Calculated properties

CaWO3 in Pm-3m was studied in DFT (r2SCAN), where its isotropic Poisson ratio (VRH) equals 0.381, its longitudinal acoustic velocity (polycrystalline average) equals 6.300 km/s, its speed of sound (shear waves, polycrystal) equals 2.766 km/s and its θ$_D$ from the mean sound velocity equals 402.5 K. Within DFT (PBE), ordered Cd$_{0.5}$Zn$_{0.5}$S in #156 is found to have a calculated smallest valence-to-conduction band gap at the same k-point of 1.303 eV. wurtzite SiGe in P63mc (+0.8% biaxial strain in the (10-10) plane) was studied in GFN1-xTB (tight binding), where its average volume per atom equals 23.4 Å3/atom. Within DFT (r2SCAN), MnCo$_6$Pt in #123 (+0.75% biaxial strain parallel to (100)) is found to have an electronic DOS in a window of about ±0.2 eV centered on the Fermi energy of 0.823 states/eV per atom, a spin polarisation of the electronic states near the Fermi level of -63.40 % and a max. atomic spin moment m$_s$ of 3.283 μ_B. Within PET-MAD-S 1.6 (machine-learned potential), Cs$_2$ZrWCl$_6$ in #164 is found to have an enthalpy of formation of -1.56 eV per atom. BiTlTe$_2$ in #140 was studied in PET-MAD-S 1.6 (machine-learned potential), where its average volume per atom equals 36.2 Å3/atom. Within HSEsol, LaTiO$_3$ in #156 (using the LaScO$_3$ cell parameters) is found to have a total magnetic moment per atom of 0.20 μ_B/atom. Experiment gives unstrained LaTiO3 (phase not stated) a saturation moment per atom of 0.0014 μB (polycrystal, 4.2 K, weak ferromagnet, approximate value). Within SevenNet-l3i5 (machine-learned potential), CdSnH$_3$F$_3$ in #47 is found to have a wavenumber of the lowest-lying optical phonon at the Brillouin zone centre (negative if imaginary) of -193.3 cm^-1. Within DFT (LDA), β-LiAl in Fd-3m (remark: without LO-TO splitting) is found to have a highest phonon wavenumber at q = 0 (without LO–TO splitting) of 392 cm^-1. Within LAK, Fe$_2$Pt$_3$Pd$_3$ in #99 is found to have an electronic DOS in a window of about ±0.2 eV centered on the Fermi energy of 0.533 states/eV per atom, a spin polarisation of the electronic states near the Fermi level of -48.90 % and a max. atomic spin moment m$_s$ of 3.551 μ_B. ordered Sn$_{0.5}$Ge$_{0.25}$Si$_{0.25}$ in #156 (-0.75% biaxial strain parallel to (0001)) was studied in DFT (PBEsol), where its strain energy equals 1.306 meV/atom and its average of the two in-plane principal stresses (tension taken as positive) equals -1.035 GPa. In4TeSeS2 in R3m was studied in DFT (r2SCAN), where its calculated bandgap equals 0.59 eV. Within DFT (PBE), a nanosheet of GeI$_2$ is found to have an ionization potential (IP) of 5.96 eV. ordered W$_{0.25}$Mo$_{0.75}$S$_2$ in #44 (+1.5% biaxial strain parallel to (010)) was studied in PBE+D3(BJ), where its maximum first-shell bond length around molybdenum equals 2.418 Å and its strain perpendicular to the (010) plane equals -0.485 %. HfWCSi in R3m was studied in r²SCAN+rVV10 (remark: doubtful: it includes the strain energy of another functional's geometry), where its enthalpy of formation equals -0.33 eV per atom. Within vdW-DF2, TaSi$_3$C$_4$ in #156 (remark: doubtful: it includes the strain energy of another functional's geometry) is found to have an enthalpy of formation of -0.10 eV per atom. ordered Sn$_{0.1}$Si$_{0.4}$Ge$_{0.5}$ in #160 was studied in DFT (PBEsol), where its average volume per atom equals 22.6 Å3/atom. KIrIn in #216 was studied in SevenNet-0 (machine-learned potential), where its enthalpy of formation equals 0.49 eV per atom. GaAlB$_2$N$_4$ in #187 (pressure: 2 GPa) was studied in PBE+D3(BJ), where its CBM effective mass equals 0.65 mₑ. Within DFT (PBE), PbSi$_3$C$_4$ in #156 (+1.5% [11$\bar{2}$0] uniaxial strain) is found to have a wavenumber of the lowest-lying optical phonon at the Brillouin zone centre (negative if imaginary) of 90.55 cm^-1. Within DFT (PBEsol), WNbO4 in Cmmm (-1.5% uniaxial strain along [010]) is found to have an electronic DOS in a window of about ±0.2 eV centered on the Fermi energy of 0.477 states/eV per atom, a strain energy of 4.443 meV/atom and a uniaxial stress (tension positive) of -8.139 GPa. Within DFT (LDA), ordered Zr$_{0.5}$Ti$_{0.5}$Si$_2$ in #38 (+2.4% (001) biaxial strain, out-of-plane dimension fixed) is found to have a calculated bandgap of 0.00 eV. CoNiGe$_2$ in #31 was studied in BLYP, where its enthalpy of formation equals -0.08 eV per atom. Within BLYP+D3(BJ), GaAlO$_3$ in #8 (+3% biaxial strain parallel to (100)) is found to have a calculated smallest valence-to-conduction band gap at the same k-point of 3.215 eV. Measurements on GaAlO3 (alloy, R-3c) find a band gap of 6.45 eV (film, XPS energy-loss onset).